MgZn3O4 (P3m1), -2% uniaxial strain along [0001] | PET-MAD-S 1.6 (machine-learned potential) | strain energy per atom: 1.806 meV/atom | uniaxial stress (tension positive): -2.369 GPa
Pb₄Se₃Te (No. 12), +1.5% biaxial strain in (100), no Poisson relaxation | PBE (remark: doubtful: the gap is so narrow that the bands may be inverted) | conduction-band effective mass: 0.11 m_0
Ru₅Co₃Al₈ (No. 47), shear strain of +1.12% between the [010] and [001] directions | PBEsol | average nearest-neighbor distance: 2.508 Å | shortest Ru nearest-neighbour distance: 2.534 Å | largest Ru–ligand distance in the first coordination shell: 2.961 Å
Pb₃HfZr₂Se₉ (No. 156), at 2 GPa | r²SCAN | volume: 28.8 Å³/atom
Al₂Zr₂O₇ (No. 12) | r²SCAN | volumetric mass density: 4.196 g cm⁻³ | average nearest-neighbor distance: 1.809 Å
HfNb₄N₅ (No. 71) | PET-MAD-S 1.6 (machine-learned potential) | volume: 11.0 Å³/atom
Zn₂PI (No. 156) | PBE+D3(BJ) | volume: 25.3 Å³/atom
Ba2ZrTiO6 (P4/mmm), +2% biaxial strain in the (110) plane, other dimensions held | r²SCAN | average nearest-neighbor distance: 2.214 Å | shortest Ti nearest-neighbour distance: 1.977 Å | largest Ti–ligand distance in the first coordination shell: 2.105 Å
NbWVSi₆ (No. 42) | rev-vdW-DF2 | volume: 13.9 Å³/atom
t-HfO₂ | WC | lowest ω_opt(Γ) (< 0 if imaginary): 89.14 cm⁻¹
WRh (No. 123) | PBE+SOC | average DOS within approximately ±0.2 eV of the Fermi level: 0.512 states/eV per atom | ⟨v_F⟩: 7.001 10⁵ m/s
MgZnO₂ (No. 59), -2% (010) biaxial strain | HSE06@PBE | calculated bandgap energy: 4.54 eV [experiment: MgZnO2 (alloy, P63mc): band gap 4.5 eV (film)]
CdI2-type HfS₂, +1% (0001) biaxial strain | LDA (remark: without LO-TO splitting) | top zone-centre optical mode: 329 cm⁻¹ [experiment: unstrained HfS2 (1T, P-3m1): highest zone-centre phonon 337.4 cm⁻¹ (single crystal, 300 K, Raman scattering)]
Li₅Sb (No. 155), +1.6% (0001) biaxial strain | PBE | a-axis lattice constant: 5.198 Å | unit cell dimension c: 14.53 Å | volumetric mass density: 2.293 g cm⁻³ | average nearest-neighbor distance: 2.891 Å | shortest Li nearest-neighbour distance: 2.879 Å | largest Li–ligand distance in the first coordination shell: 3.181 Å
CdSeO₃ (No. 62), +1.6% (010) biaxial strain | PBEsol | largest Se–ligand distance in the first coordination shell: 1.740 Å | ε_⊥ (normal to the (010) plane): -1.915 %
Te₂O₃Se₃ (No. 35), at 4 GPa | PBEsol | average DOS within approximately ±0.2 eV of the Fermi level: 0.613 states/eV per atom
Pb3CdSnS5 (I4mm) | HSEsol | calculated direct band gap: 0.506 eV
Hf₃Ta₂WN₆ (No. 174) | PBE | average DOS within approximately ±0.4 eV of the Fermi level: 0.229 states/eV per atom
KYTi₂O₆ (No. 8), same cell size and shape as KLaTi₂O₆ | HSE06 | calculated bandgap energy: 3.68 eV
KScNb₂O₆ (No. 123) | SevenNet-l3i5 (machine-learned potential) | lowest ω_opt(Γ) (< 0 if imaginary): -249.5 cm⁻¹
In2GaN2As (P3m1), +1% uniaxial strain along [0001] | PBE+D3 | strain energy per atom: 0.815 meV/atom | uniaxial stress (tension positive): 1.486 GPa
marcasite FeS₂ (No. 58), -1% (001) biaxial strain | PBE | largest S–ligand distance in the first coordination shell: 2.243 Å | ε_⊥ (normal to the (001) plane): 0.507 %
MgCdCl₄, two-dimensional structure, same cell size and shape as MgZnCl₄ | PBE | average nearest-neighbor distance: 2.526 Å | thickness excluding van der Waals radii: 3.024 Å | average nearest-neighbor distance at the 6-coordinate Cd site: 2.623 Å
IrPdNi₂Si₄ (No. 6) | PBEsol | calculated bandgap energy: 0.00 eV